Calculated properties

CrWB4 [P6/mmm] | PET-OMat-S (machine-learned potential) (remark: without LO-TO splitting) | ω_max(Γ): 885 1/cm
MnSb2Ti6 [P-62m, no. 189] | PET-OMat-S (machine-learned potential) (remark: without LO-TO splitting) | ω_max(Γ): 276 1/cm
CGe4Si4Sn [I-4m2, no. 119] | MACE-MPA-0 (machine-learned potential) (remark: without LO-TO splitting) | ω_max(Γ): 490 1/cm
FeAu5 [Cmmm] | EAM (force field) (remark: not the ground state; without LO-TO splitting) | ω_max(Γ): 177 1/cm
Ca2NdO6Ru [Fm-3m, no. 225] | DFT-PBEsol (remark: doubtful; without LO-TO splitting) | ω_max(Γ): 737 1/cm
Li2O6RuSc [Fm-3m, no. 225] | DFT-PBEsol (remark: without LO-TO splitting) | ω_max(Γ): 875 1/cm
Mg2Nb2O7 [C2/m, no. 12] | MACE-MPA-0 (machine-learned potential) (remark: without LO-TO splitting) | ω_max(Γ): 830 1/cm
AlMo4Ti [C2/m, no. 12] | PET-OMat-S (machine-learned potential) (remark: without LO-TO splitting) | ω_max(Γ): 320 1/cm
Y2O2Te [I4/mmm], +1% biaxial strain in the (110) plane | DFT-r2SCAN (remark: without LO-TO splitting) | ω_max(Γ): 519 1/cm
Ca3N3Ni [Cmcm, no. 63] | SevenNet-l3i5 (machine-learned potential) (remark: without LO-TO splitting) | ω_max(Γ): 559 1/cm
Ru3ZnZr8 [P4/mmm, no. 123] | DFT-r2SCAN (remark: without LO-TO splitting) | ω_max(Γ): 244 1/cm
C18H10O2 [P21/c, no. 14] | r2SCAN+D3(BJ) (remark: without LO-TO splitting) | ω_max(Γ): 3217 1/cm
MnCo2Ga3 [P4/mmm] | MACE-MPA-0 (machine-learned potential) (remark: without LO-TO splitting) | ω_max(Γ): 223 1/cm
MgMn3Te4 [P-43m, no. 215] | DFT-r2SCAN (remark: not the ground state; without LO-TO splitting) | ω_max(Γ): 240 1/cm
RbKP6 [I422] | MACE-MPA-0 (machine-learned potential) (remark: without LO-TO splitting) | ω_max(Γ): 681 1/cm
Ti9Cd3CN2 [P-3m1] | MACE-MPA-0 (machine-learned potential) (remark: without LO-TO splitting) | ω_max(Γ): 526 1/cm
MnVRh10 [Imm2] | SevenNet-0 (machine-learned potential) (remark: not the ground state; without LO-TO splitting) | ω_max(Γ): 222 1/cm
Co2Mg2Si [P4/mbm, no. 127] | DFT-r2SCAN (remark: without LO-TO splitting) | ω_max(Γ): 424 1/cm
Ru2Ni4CoCu [C222] | MACE-MPA-0 (machine-learned potential) (remark: without LO-TO splitting) | ω_max(Γ): 255 1/cm
CO2 [P42/mnm], at 4 GPa | r2SCAN+D3(BJ) (remark: without LO-TO splitting) | ω_max(Γ): 2380 1/cm; vs measured: CO2 (alpha-CO2 (cubic), Pa-3): highest zone-centre phonon 2344 cm⁻¹ (film, 65 K, infrared transmission spectroscopy)
BiNa2O4Sb [C2, no. 5] | MACE-MPA-0+D3(BJ) (machine-learned potential) (remark: without LO-TO splitting) | ω_max(Γ): 541 1/cm
As3B7NP3 [R3m, no. 160] | SevenNet-0 (machine-learned potential) (remark: without LO-TO splitting) | ω_max(Γ): 923 1/cm
Se5Te3W4 [Cm, no. 8] | PET-MAD-S 1.6+D3(BJ) (machine-learned potential) (remark: without LO-TO splitting) | ω_max(Γ): 293 1/cm
CrNaSe2 [P-3m1, no. 164] | DFT-r2SCAN (remark: without LO-TO splitting) | ω_max(Γ): 284 1/cm